First-principles data

| formula | space group | case | observed | method | result |
|---|---|---|---|---|---|
| orthorhombic NbSi | Pnma | (110)-oriented surface | - | DFT (r2SCAN) | work function 4.1 eV |
| cubic ordered Mg0.75Hg0.25Te | P-43m | - | - | hybrid DFT (HSE06) | lattice thermal conductivity in its best direction at 300 K by the Boltzmann equation in HSE06 3.06 W/(m K) |
| rhombohedral MgGa2Se2S2 | R-3m | - | - | HSE06+D3 | calculated band gap 2.5 eV |
| Magnéli phase V5O9 | P-1 | - | - | HSE06, harmonic | zero-point energy by HSE06 76.0 meV per atom; lowest phonon among the waves that double the cell (negative if imaginary) by HSE06 83 cm⁻¹; top of the phonon spectrum by HSE06 908 cm⁻¹; mean force constant of O by HSE06 230 N/m; mean frequency of O's phonons by HSE06 460 cm⁻¹ |
| rhombohedral Hf3Al4C6 | R-3m | - | - | DFT (r2SCAN) | density 7.68 g/cm³; energy above competing phases 20 meV/atom; cohesive energy 6.70 eV/atom; states at Fermi level 0.14 per eV per atom |
| B20 MnSi | - | - | volume 11.82 Å³/atom (diffraction) | optB86b-vdW | volume 11 Å³ per atom |
| cubic Au3Pb | Pm-3m | - | - | DFT (r2SCAN) | volume 20 Å³ per atom |
| cubic Hf6Rh7Ga16 | Fm-3m | - | - | DFT (r2SCAN) | density 10.51 g/cm³; energy above competing phases 46 meV/atom; cohesive energy 4.85 eV/atom; states at Fermi level 0.47 per eV per atom |
| orthorhombic Lu2TiO5 | Cmcm | - | - | r²SCAN+rVV10 | density 7.21 g/cm³; energy above competing phases 79 meV/atom; cohesive energy 7.22 eV/atom |
| tetragonal Sr8Bi5I | I-4 | - | - | r²SCAN+rVV10 | magnetic moment 0.0 μB per atom |
| orthorhombic Sr7Pb3N2 | Pmna | (110)-oriented surface | - | DFT (r2SCAN) | work function 2.5 eV |
| orthorhombic CdGaO(BO3) | Ccc2 | - | - | DFT (r2SCAN) | volume 13 Å³ per atom |